Computed values

Measurements on Ge (Fd-3m) find a volume of 22.64 Å³/atom (298 K, diffraction).
Task: estimate the DFT-PBEsol result for germanium.
Answer: volume per atom 22.9 Å³ per atom

Task: estimate the DFT (LDA) result for Ca$_2$ClP in R$\bar{3}$m, no. 166.
Answer: volume per atom 23.3 Å³ per atom

Q: What does DFT-PBEsol give for Ba2La4SO7 in R3m (+3% biaxial strain in the (0001) plane)?
A: The volume per atom is 21.8 Å³ per atom.

Q: What does DFT-PBEsol give for ordered Mg$_{0.75}$Zn$_{0.25}$O in P$\bar{4}$3m, no. 215?
A: The volume per atom is 11.9 Å³ per atom.

Task: estimate the hybrid DFT (HSE06) result for AgCu2I4 in P-42m (-1.2% biaxial strain in the (001) plane).
Answer: volume per atom 33.0 Å³ per atom

As measured, Br2ORb4 (I4/mmm) has a volume of 36.52 Å³/atom (diffraction).
Task: estimate the optPBE-vdW result for Br$_2$ORb$_4$ in I4/mmm, no. 139.
Answer: volume per atom 37.2 Å³ per atom

Q: What does DFT (r2SCAN) give for Cu$_5$Sn in R32, no. 155?
A: The volume per atom is 13.1 Å³ per atom.

Task: estimate the r2SCAN0 result for ordered AlP$_{0.25}$As$_{0.25}$Sb$_{0.5}$ in P$\bar{4}$m2, no. 115.
Answer: volume per atom 24.9 Å³ per atom

Q: What does SevenNet-l3i5 (machine-learned potential) give for HfMo$_2$N$_4$Nb in P3m1, no. 156?
A: The volume per atom is 10.7 Å³ per atom.

Task: estimate the HSE06+D3(BJ) result for ordered Zr$_2$PSe$_{1.5}$S$_{0.5}$ in Pm, no. 6 (uniaxial strain ∥ [100]: -0.75%).
Answer: volume per atom 20.5 Å³ per atom

Q: What does PET-OMAD-S (machine-learned potential) give for Tl4SbBi3 in P-43m?
A: The volume per atom is 39.1 Å³ per atom.

Task: estimate the hybrid DFT (HSE06) result for ordered Cd$_{0.2}$Zn$_{0.8}$O in I4/mmm, no. 139.
Answer: volume per atom 10.5 Å³ per atom